{"compound": "Ta9MnFe10Sb10", "space_group": "Pmm2", "method": "r²SCAN", "V/N [A^3/atom]": 17.3}
{"compound": "LaScO3", "space_group": "I4/mcm", "method": "HSE06", "calculated E_gap [eV]": 4.69, "lab value": "LaScO3 (Pnma): band gap 6.0 eV (onset of optical conductivity)"}
{"compound": "BaWNF5", "space_group": "P21", "method": "HSE06", "formation energy from the elements [eV per atom]": -2.77}
{"compound": "vaterite-type YBO3", "space_group": "C2/c", "system": "temperature: 300", "method": "HSE06", "phonon thermal conductivity in the direction of highest conductivity at 300 K from HSE06 Boltzmann transport calculations [W m⁻¹ K⁻¹]": 7.97, "HSE06-BTE average κ_lat at 300 K with no isotope scattering [W m⁻¹ K⁻¹]": 6.54, "fractional four-phonon scattering rate Γ4/Γ_tot of heat-carrying phonons at 300 K from the HSE06 Boltzmann transport equation (BTE) [%]": 4.0, "κ-weighted median phonon MFP (HSE06, BTE, 300 K) [nm]": 63.5, "a-axis lattice thermal conductivity at 300 K (BTE, HSE06) [W m⁻¹ K⁻¹]": 5.97, "lattice thermal conductivity κb at 300 K from HSE06 BTE calculations [W m⁻¹ K⁻¹]": 5.64}
{"compound": "Hf3BSe2", "space_group": "P63/mmc", "method": "r²SCAN+rVV10", "magnetization M [Bohr magnetons per atom]": 0.00}
{"compound": "CoGaAl", "space_group": "Pnma", "method": "r²SCAN", "second-largest principal plasma energy ħω_p as a fraction of the largest": 0.66, "flat-surface solar absorptance [%]": 50, "luminous transmittance in daylight (10 nm film) [%]": 40, "localised surface plasmon Q factor (−ε1/ε2) for 633 nm light": 0.00, "reflectance R at λ = 633 nm [%]": 49, "ΔR between polarizations at 633 nm [points]": 11}
{"compound": "P4Se3", "space_group": "R3m", "system": "temperature: 600, bands: hse06, doping: 21", "method": "r²SCAN's bands fitted to HSE06's (with spin-orbit coupling)", "HSE06+SOC band gap of the bands used (negative for band overlap) [eV]": 2.13}
{"compound": "NaTa3Ir3CuSnGeSb2", "space_group": "R3m", "method": "HSE06", "calculated E_gap [eV]": 1.07}
{"compound": "Li2Cd(CN2)2", "space_group": "P-3m1", "method": "HSE06", "calculated smallest direct gap [eV]": 4.39, "density ρ [g/cc]": 3.21, "E_compound − E_competing phases [meV/atom]": 55}
{"compound": "CuReO4", "space_group": "I-4", "method": "r²SCAN+U", "V/N [A^3/atom]": 22.6}
{"compound": "Rb3Ag2GaS4", "space_group": "P21/c", "system": "temperature: 300", "method": "Boltzmann equation in r²SCAN+rVV10", "isotropic average of the lattice thermal conductivity tensor at 300 K (Boltzmann transport, r2SCAN meta-GGA) [W m⁻¹ K⁻¹]": 0.41, "κ_lat along the lowest-conductivity axis (T = 300 K, BTE, r²SCAN) [W m⁻¹ K⁻¹]": 0.36, "ratio of maximum to minimum directional lattice thermal conductivity at 300 K from the Boltzmann transport equation with the r2SCAN functional": 1.26, "mean phonon Γ/ω (r2SCAN+vdW, 300 K) [%]": 5.1, "coherence fraction κC/(κP + κC) at 300 K in vdW-corrected r2SCAN [%]": 43}
{"compound": "NiGa4Al5", "space_group": "P4/mmm", "system": "(1 1 0) slab, NM calculation", "method": "r²SCAN", "surface energy [J/m²]": 0.87}
{"compound": "Ag3Sn2Ge3P6", "space_group": "I-43m", "system": "(3 2 1) slab", "method": "r²SCAN+rVV10", "remark": "may be polar", "surface energy [J/m²]": 1.05}
{"compound": "Zn3ZrTi2N6", "space_group": "P31m", "method": "r²SCANh", "formation energy from the elements [eV per atom]": -1.07}
{"compound": "ZnAlAsS", "space_group": "R3m", "system": "temperature: 300, grain: 20", "method": "r²SCAN", "lattice contribution to the thermal conductivity at 300 K, maximized over direction (Boltzmann equation, r2SCAN functional) [W m⁻¹ K⁻¹]": 17.30, "isotope-pure κph at T = 300 K, averaged over directions (BTE, r2SCAN) [W m⁻¹ K⁻¹]": 17.84, "four-phonon contribution to the total scattering rate of heat-carrying phonons at 300 K (BTE, r2SCAN) [%]": 11.4, "phonon mean free path at 50% cumulative lattice thermal conductivity at 300 K (BTE, r2SCAN) [nm]": 177.3, "κL along a at 300 K (BTE, r2SCAN) [W m⁻¹ K⁻¹]": 17.30, "phonon thermal conductivity along b at 300 K from r²SCAN Boltzmann transport calculations [W m⁻¹ K⁻¹]": 17.30}
{"compound": "sillimanite (Al2SiO5)", "system": "temperature: 300", "method": "Boltzmann equation in PET-MAD, on a structure that the potential relaxed and DFT didn't", "orientationally averaged κph at T = 300 K from the BTE with MLIP force constants [W m⁻¹ K⁻¹]": 17.69, "lattice thermal conductivity (LTC) along the highest-LTC direction, MLFF-based BTE, 300 K [W m⁻¹ K⁻¹]": 24.78, "MLIP-BTE phonon thermal conductivity at 300 K, minimised over all directions [W m⁻¹ K⁻¹]": 13.99, "ratio of maximum to minimum directional lattice thermal conductivity at 300 K from the Boltzmann transport equation with a machine learning interatomic potential": 1.77, "average lattice thermal conductivity without isotope scattering at 300 K from the Boltzmann transport equation with a machine-learned interatomic potential [W m⁻¹ K⁻¹]": 17.73, "average phonon broadening relative to mode frequency at 300 K from the BTE with a machine-learning force field [%]": 0.86, "lab value": "thermal conductivity 9.11 W/(m K) (sillimanite, 298 K)"}
{"compound": "ZrPtPb", "space_group": "F-43m", "method": "r²SCAN", "bulk elastic modulus [GPa]": 134}
{"compound": "Li3Y3W2O12", "space_group": "Ia-3d", "method": "HSE06", "magnetization M [Bohr magnetons per atom]": 0.00}
{"compound": "K2MgV2O7", "space_group": "P-421m", "system": "temperature: 300", "method": "HSE06", "κL,c (300 K, BTE, HSE06) [W m⁻¹ K⁻¹]": 0.58}
{"compound": "ZnGa2ON2", "space_group": "P3m1", "system": "temperature: 300, grain: 20", "method": "HSE06", "κL,c (300 K, BTE, HSE06) [W m⁻¹ K⁻¹]": 49.96}
{"compound": "Mn5Ti4O18", "space_group": "P-1", "method": "PBEsol+U", "ε_inf": 8.08, "min ω_opt(Γ) [cm^-1]": 108, "frequency of the highest optical mode at the Γ point (LO–TO splitting included) [cm^-1]": 781, "static birefringence": 2.12, "ω_min of the polar optical modes [cm^-1]": 132}
{"compound": "Ag2InGaTe2Se2", "space_group": "P1", "method": "phonons at Γ and the response to a field (r²SCAN)", "static dielectric constant used in AMSET": 11.9, "ħω_po [meV]": 22}
{"compound": "Cs2CdSnTe4", "space_group": "C2/c", "method": "HSE06", "calculated smallest direct gap [eV]": 1.42, "density ρ [g/cc]": 4.66, "E_compound − E_competing phases [meV/atom]": -5}
{"compound": "Ge(SeO3)2", "space_group": "P-3", "method": "r²SCAN+rVV10", "bulk elastic modulus [GPa]": 37}
{"compound": "Pb4MgSeS4", "space_group": "C2/m", "method": "r²SCAN+rVV10", "ε(0)": 76.0}
{"compound": "GaN", "space_group": "Fm-3c", "method": "HSE06", "calculated smallest direct gap [eV]": 3.41, "lab value": "GaN (P63mc): band gap 3.39 eV (300 K)"}
{"compound": "Ra6Pt2TlBi", "space_group": "P-6", "method": "r²SCAN+rVV10", "bulk elastic modulus [GPa]": 28}
{"compound": "Rb2Na2Sn2Sb2BrCl", "space_group": "R3m", "system": "(11-20) slab", "method": "r²SCAN", "surface energy [J/m²]": 0.38}
{"compound": "Ni3Pt13", "space_group": "Amm2", "system": "(2 1 1) slab", "method": "r²SCAN", "surface energy [J/m²]": 1.84}
{"compound": "CsDySb2Te5", "space_group": "Pnma", "system": "(0 0 1) slab", "method": "r²SCAN", "remark": "4f levels left out", "VBM depth below vacuum [eV]": 5.03}
{"compound": "AlTiBO5", "space_group": "P21/c", "method": "r²SCAN+U, harmonic", "minimum Γ-point optical phonon frequency using r2SCAN with a Hubbard U correction (imaginary modes negative) [cm^-1]": 152, "r2SCAN+U maximum zone-center phonon frequency without the nonanalytic correction [cm^-1]": 1088, "minimum phonon frequency over cell-doubling q-points calculated with r2SCAN+U (negative values indicate imaginary modes) [cm^-1]": 90, "lowest phonon frequency ω_min in r2SCAN+U (negative if imaginary, otherwise set to 0) [cm^-1]": 0, "maximum phonon frequency (r2SCAN+U) [cm^-1]": 1175, "average phonon frequency (r2SCAN+U) [cm^-1]": 527}
{"compound": "Hf2Zr2Os2PdPtSb4", "space_group": "R3m", "method": "r²SCAN", "shear modulus [GPa]": 69, "modulus of elasticity in tension [GPa]": 179}